Simulation summary

compound, space group, case, observed, functional, remark, calculated energy gap [eV]
InAlPAs, Pmm2, -, -, HSE06 hybrid DFT, -, 1.87
trigonal SrRuTeO6, P-31m, -, -, SCAN0, doubtful, 0.69
zeta phase FeZn13, -, -, -, HSE06 hybrid DFT, -, 0.00
tetragonal Ag2CuAl, P4/mmm, on the lattice of Ni2CuAl, -, HISS, -, 0.00
tetragonal CdSn2Se2Te, I4/mmm, -, -, HSE12s, -, 0.00
monoclinic Pb3STeSe, C2/m, -, -, AM05, -, 0.46
PbI2, -, "nanosheet, -1% biaxial strain in its plane", -, WC, -, 2.46
rhombohedral TaV2N3, R32, -, -, optB88-vdW, -, 0.00
tetragonal AgAuZnSiTe4, I-4, -, -, evGW0@r²SCAN, -, 0.62
tetragonal TaNbRh6, P4/mmm, -4.5% biaxial strain in the (001) plane, -, HSE12, -, 0.00
LaZrNO2, Pmma, -, LaZrNO2 (Pnma): band gap 2.8 eV, DFT (PBEsol), -, 1.31
trigonal SrScAg2Ga2, P-3m1, "+2.25% uniaxial strain along [0001], other dimensions held", -, optB86b-vdW, -, 0.00
rhombohedral AgF2H, R-3m, +2% biaxial strain in the (0001) plane, -, HSE06 hybrid DFT, -, 3.49
tetragonal Cu6TaVTe8, P-4m2, "+3% biaxial strain in the (110) plane, other dimensions held", -, DFT (PBEsol), -, 0.60
monoclinic VBr3, C2/m, -, -, HSE06+D3(BJ), -, 2.17
rhombohedral NaBe4P3, R-3m, -, -, DFT (PBEsol), -, 0.53
Mo3Te4, R-3, +2% uniaxial strain along [0001], "unstrained Mo3Te4 (hR15, R-3): band gap 0 eV (a metal, no gap)", HSE06 hybrid DFT, -, 0.00
monoclinic C6H3Cl3, C2/c, -, -, DFT-LDA, -, 3.77
rhombohedral LaTlTe2, R-3m, -, -, r2SCAN meta-GGA, -, 1.37
In3Ga4PAs6, R3m, -, -, DFT (PBEsol), -, 0.00
cubic CoPTe, P2_13, -, -, HSE06 hybrid DFT, -, 1.16
CoRh3As4S4, R3, -, -, DFT (PBEsol), -, 0.87
orthorhombic Pt2NiCu9, Cmmm, +1.5% biaxial strain in the (001) plane, -, DFT (PBEsol), -, 0.00
PTlF6, R-3, -, -, HSE06 hybrid DFT, -, 7.23